DFT results

hybrid DFT (HSE06) run on SrCu4Sb4 in I4/m finished: average volume per atom = 23 Å³ per atom
DFT (LDA) run on Ga6AsP5 in C222, -1.6% uniaxial strain along [010] finished: calculated bandgap energy = 1.2 eV
HSE06+D3(BJ) run on C28H14O6 in P2_1/c finished: calculated direct gap Eg,dir = 1.041 eV
DFT (PBEsol) run on Ca2NiPtO6 in P-3m1 finished: formation energy = -1.6 eV/atom
BLYP+D3(BJ) run on BaP2O4H4 in Ccce, -1% uniaxial strain parallel to [001] (remark: doubtful: it relaxed to a cell whose proportions differ from the given one's by over 8%) finished: conduction-band effective mass = 0.59 m_e
rev-vdW-DF2 run on BiSbP2Te6 in Cm, biaxially strained by -1.5% in the (100) plane finished: average volume per atom = 30 Å³ per atom
GLLB-SC run on monoclinic gallium sesquiselenide, +5.4% shear, axes [100] and [010] finished: directional harmonic mean hole mass ⟨1/mh*⟩⁻¹ = 0.408 m_e
BEEF-vdW run on C6H8N2O2 in P2_1/c finished: average volume per atom = 10 Å³ per atom [measured: volume 8.64 Å³/atom (173 K, diffraction)]
DFT (PBEsol) run on Zn3P2O8 in P-1, -1.5% uniaxial strain along [010] finished: conduction-band effective mass = 0.42 m_e
DFT (r2SCAN) run on Sr2CuMnO3Se in P4/nmm finished: ρ_calc = 5.665 g/cc, nearest-neighbor distance averaged over all atoms = 2.228 Å, length of lattice vector a = 3.894 Å, unit-cell parameter c = 16.27 Å, mean bond length between the Mn site and its 5 nearest neighbours = 1.968 Å
DFT (r2SCAN) run on CaNiO2 in P4/mmm, external pressure of 4 GPa finished: length of lattice vector a = 3.738 Å, unit-cell parameter c = 3.158 Å, ρ_calc = 4.921 g/cc, nearest-neighbor distance averaged over all atoms = 2.013 Å
HSE03 run on Sc6Bi2SbTe3 in C2/m finished: mean density of states in a window of roughly ±0.4 eV centred on EF = 0.488 states/eV per atom
DFT (r2SCAN) run on MnFe2Co4Pd2 in P3m1 finished: magnetic moment per atom = 1.9 μB/atom
DFT (PBEsol) run on KRhSe2 in R-3m finished: directional harmonic mean hole mass ⟨1/mh*⟩⁻¹ = 1.140 m_e, modulus of rigidity (Hill average) = 30.61 GPa, VRH Young's modulus = 78.08 GPa, second-order elastic constant C11 = 128.5 GPa, second-order elastic constant C12 = 39.69 GPa
N12 run on UPTe in P4/nmm finished: mean density of states in a window of roughly ±0.2 eV centred on EF = 2.388 states/eV per atom, spin polarisation of the electronic states near the Fermi level = 78.41 %, second-order elastic constant C11 = 87.52 GPa, second-order elastic constant C12 = 99.92 GPa, second-order elastic constant C13 = 67.15 GPa, second-order elastic constant C33 = 88.12 GPa
DFT (r2SCAN) run on Sc2VPO8 in I-4m2, external pressure of 1.5 GPa finished: conduction-band effective mass = 1.61 m_e